Q: What does PBE give for Mg2GeO4 (P-3m1) (-1% (0001) biaxial strain)?
A: The strain normal to the (0001) plane is 0.358 %.

Task: estimate the r²SCAN result for Ca4Fe7Ni2O17 (P1).
Answer: magnetic moment 0.27 μB per atom

Task: estimate the SCAN result for rock-salt TaC (Fm-3m).
Answer: calculated band gap 0.00 eV

Q: What does SevenNet-0 (machine-learned potential) give for TaNb3Co12 (Pmm2) (-1.2% uniaxial strain along [010])?
A: The energy relative to the unstrained cell is 0.668 meV/atom and the uniaxial stress, positive in tension is -1.542 GPa.

Q: What does PBEsol give for ordered SrHf0.5Ti0.5O3 (Amm2)?
A: The lattice constant a is 7.920 Å, the lattice constant b is 5.695 Å, the lattice constant c is 5.738 Å, the density is 6.385 g/cm³, the mean distance to the nearest neighbour is 2.072 Å and the shortest distance from O to its first shell of neighbours is 1.862 Å.

Q: What does rSCAN give for ordered Zr0.5Ti0.5N (R-3m) (remark: doubtful: it includes the strain energy of another functional's geometry)?
A: The formation energy is -1.95 eV per atom.

Task: estimate the PBE result for Sc2TaNbO8 (P2).
Answer: volume 11.9 Å³ per atom

Q: What does PBE give for CuFeMnO4 (Imma)?
A: The density is 5.497 g/cm³, the mean distance to the nearest neighbour is 1.944 Å, the lattice constant a is 5.690 Å, the lattice constant b is 5.800 Å, the lattice constant c is 8.726 Å and the mean distance from the Cu site to its 4 nearest neighbours is 1.989 Å.

Q: What does PBEsol give for AlHf2NbO8 (Cmm2)?
A: The hole mass (harmonic mean over directions) is 1.932 m_e.

Q: What does PBEsol give for Cs2LiInCl6 (R-3m) (-0.8% biaxial strain in the (0001) plane)?
A: The electron effective mass is 0.71 electron masses.

Task: estimate the PBEsol result for CdZnAsI (R3m).
Answer: calculated band gap 0.00 eV

Task: estimate the rev-vdW-DF2 result for CdSnZnO3 (P4mm).
Answer: formation energy -1.12 eV per atom

Experimentally, S (Fddd) has a volume of 25.32 Å³/atom (diffraction).
Q: What does LDA give for S (Pmma)?
A: The volume is 17.0 Å³ per atom.

Task: estimate the HSE06@PBE result for sinoite (Si2N2O) (-2.4% (010) biaxial strain).
Answer: calculated smallest direct gap 6.931 eV

Task: estimate the LDA result for CoNi3Ge4 (Pm) (-3% uniaxial strain along [001]).
Answer: density of states within about 0.2 eV of the Fermi level 0.342 states/eV per atom

Q: What does GFN1-xTB (tight binding) give for CSi7 (P3m1) (external pressure of 3 GPa)?
A: The density of states within about 0.2 eV of the Fermi level is 0.050 states/eV per atom.

Task: estimate the LDA result for Sb3B5N8 (P3m1) (at the lattice parameters of Al3B5N8).
Answer: density of states within about 0.4 eV of the Fermi level 0.112 states/eV per atom

Q: What does PET-OMat-S (machine-learned potential) give for YPtBi (F-43m)?
A: The volume is 25.6 Å³ per atom.

Q: What does PET-OMAD-S (machine-learned potential) give for Sc2GeSiO7 (Cm) (+2.4% (010) biaxial strain)?
A: The volume is 12.2 Å³ per atom.

Q: What does vdW-DF-cx give for TaW2SnSe3S5 (P3m1) (+2.4% biaxial strain in (0001), no Poisson relaxation) (remark: doubtful: it includes the strain energy of another functional's geometry)?
A: The energy relative to the unstrained cell is 10.71 meV/atom.

Q: What does LDA give for Mg2Zn4SSe5 (P3m1) (+0.8% biaxial strain in the (0001) plane)?
A: The volume is 23.1 Å³ per atom.

Measurements on Fe0.5Ni0.5 (alloy, Fm-3m) find a saturation moment per atom of 1.69 μB (experimental value quoted from Swartzendruber et al.).
Q: What does revTPSS give for FeNi (Pm-3m)?
A: The magnetic moment is 1.76 μB per atom.

Q: What does PET-OMat-S (machine-learned potential) give for ordered W0.5Mo0.5 (Amm2) (ε_[010] = +0.75%, uniaxial)?
A: The volume is 16.0 Å³ per atom.

Q: What does PBEsol give for ordered Ta1.5Nb1.5Ge (R32) (ε_[0001] = +0.75%, uniaxial)?
A: The lattice constant a is 7.207 Å, the lattice constant c is 8.918 Å, the density is 12.01 g/cm³, the mean distance to the nearest neighbour is 2.631 Å, the shortest distance from Nb to its first shell of neighbours is 2.557 Å and the longest distance from Nb to its first shell of neighbours is 3.149 Å.

Task: estimate the HSE06 result for In4TeSe2S (P3m1).
Answer: calculated band gap 0.97 eV

Q: What does LDA give for B2 VRu (+2% (001) biaxial strain)?
A: The lowest optical phonon at the zone centre (negative if imaginary) is 88.13 cm⁻¹.

Q: What does SevenNet-l3i5 (machine-learned potential) give for CoCuSn8 (C222) (remark: without LO-TO splitting)?
A: The highest zone-center phonon is 153 cm⁻¹.

Q: What does PBEsol give for ordered Sn0.1Si0.9 (I-4m2) (ε_[001] = -1%, uniaxial)?
A: The mean transverse strain is 0.295 %.

Task: estimate the r²SCAN result for Cs4TiGeCl12 (R-3m) (remark: without LO-TO splitting).
Answer: highest zone-center phonon 355 cm⁻¹

In the lab, LaGa2 (P6/mmm) shows a band gap of 0 eV (a metal, no gap).
Task: estimate the LDA result for LaGa2 (P6/mmm).
Answer: calculated band gap 0.00 eV

Q: What does MEAM (force field) give for CoFe (P-6m2) (-0.5% biaxial strain in the (0001) plane)?
A: The energy relative to the unstrained cell is 0.611 meV/atom and the mean in-plane stress, positive in tension is -1.732 GPa.

Q: What does PBE give for Ba2SnTiO6 (Amm2) (+0.5% (001) biaxial strain)?
A: The calculated band gap is 2.20 eV.